Simulation summary

When Cs3Cm2Br9 [P-3m1] is calculated with r2SCAN+rVV10, the maximum local moment m$_{max}$ is 6.68 μ_B, the net magnetization is 0.00 T and the energy of the lowest non-ferromagnetic order relative to the ferromagnetic state is -1 meV per magnetic atom. We ran r²SCAN on GeSrZn [P6$_{3}$/mmc] and found that its crystal density is 5.11 g cm⁻³, its signed distance to the hull of all other phases (positive above) is -97 meV per atom, its cohesive energy per atom is 3.01 eV/atom and its density of states at the Fermi level is 0.14 per eV per atom. When LaMn$_{3}$O$_{12}$V$_{4}$ [Im-3] is calculated with r²SCAN, the maximum local moment m$_{max}$ is 3.61 μ_B, the net magnetization is 1.13 T, the magnitude of the spin polarisation of the Fermi-level density of states is 100 % and the energy of the lowest non-ferromagnetic order relative to the ferromagnetic state is 13 meV per magnetic atom. We ran r²SCAN on BiPbTi$_{6}$ [F4$_{1}$32] and found that its V/N is 18.8 A^3/atom. We ran r2SCAN+rVV10 on Cl$_{10}$K$_{4}$OW$_{2}$ [I4/mmm] and found that its maximum local moment m$_{max}$ is 0.76 μ_B, its net magnetization is 0.00 T and its energy of the lowest non-ferromagnetic order relative to the ferromagnetic state is -8 meV per magnetic atom. When Br$_{4}$S [P2$_{1}$3] is calculated with r2SCAN+rVV10, the crystal density is 3.58 g cm⁻³ and the cohesive energy per atom is 1.80 eV/atom. We ran r²SCAN on Ge$_{2}$LaPd [Cmcm] and found that its net spin moment is 0.00 μB/atom. When N$_{4}$P$_{2}$Sr [Ama2] is calculated with r²SCAN, the ΔH$_{f}$ is -1.03 eV/atom. We ran HSE06 on F$_{6}$HgPb [R-3] and found that its calculated E$_{g}$ is 3.08 eV. We ran HSE06 on fergusonite YNbO4 [C2/c] and found that its calculated smallest valence-to-conduction band separation at the same k-point is 5.38 eV. When YNbO4 (C2/c) is measured, the band gap is 4.1 eV. When Tl2Se [Cmc21] is calculated with r2SCAN+rVV10, the crystal density is 8.45 g cm⁻³, the signed distance to the hull of all other phases (positive above) is 19 meV per atom and the cohesive energy per atom is 2.87 eV/atom. As measured, Tl2Se (phase not stated) has a cohesive energy of 2.37 eV per atom (heats of formation). As measured, Tl2Se (tetragonal, P4/n) has a density of 9.05 g/cm³. When elpasolite Rb2KCrF6 is calculated with r²SCAN, the ΔH$_{f}$ is -3.15 eV/atom. When KTbTe2 [R-3m] is calculated with r2SCAN+rVV10, the V/N is 35.1 A^3/atom. When α-AlF$_{4}$Rb [P4/mbm] is calculated with HSE06, the calculated smallest valence-to-conduction band separation at the same k-point is 9.47 eV, the crystal density is 3.70 g cm⁻³ and the signed distance to the hull of all other phases (positive above) is -11 meV per atom. When C$_{3}$CuFe$_{2}$N$_{3}$ [Cmc2$_{1}$] is calculated with r²SCAN, the crystal density is 4.09 g cm⁻³, the cohesive energy per atom is 5.18 eV/atom and the density of states at the Fermi level is 0.199 per eV per atom. We ran HSE06+D3 on S$_{2}$W [P6$_{3}$/mmc] and found that its V/N is 16.8 A^3/atom. When S2W (P63/mmc) is measured, the volume is 17.68 Å³/atom (diffraction). When Ga$_{3}$Ir$_{5}$Sc$_{2}$ [R-3m] (no spin) is calculated with PBE, the ΔH$_{f}$ is -0.70 eV/atom. When BaCeO$_{3}$ [Imma] is calculated with r²SCAN, the modulus of elasticity in shear is 49 GPa and the Young's modulus is 129 GPa. When Fe2O(AsO4) [Pnnm] is calculated with r2SCAN+U, the crystal density is 4.13 g cm⁻³ and the signed distance to the hull of all other phases (positive above) is 43 meV per atom. We ran r2SCAN+rVV10, quasi-harmonic to first order on BeF$_{4}$Li$_{2}$ [Fd-3m] and found that its mean linear thermal expansion coefficient at room temperature from r2SCAN is 22.0 ppm/K, its mode-averaged Grüneisen parameter at room temperature calculated with the r²SCAN functional is 1.48 and its constant-volume thermal pressure coefficient at room temperature from the r2SCAN functional is 5.50 MPa/K. We ran r²SCAN on Ba$_{2}$Cu$_{2}$S [R-3m] and found that its V/N is 28.1 A^3/atom. We ran DD-r2SCANH with spin-orbit coupling on Cl$_{2}$Hg$_{3}$S$_{2}$ [F222] and found that its DD-r2SCANH minimum direct gap minus fundamental gap is 0.16 eV. We ran r2SCAN+U on B$_{2}$MnO$_{6}$Si [R-3] and found that its V/N is 8.7 A^3/atom. When Li$_{2}$N$_{2}$Sn [P-3m1] is calculated with r2SCAN+rVV10, the calculated E$_{g}$ is 2.57 eV.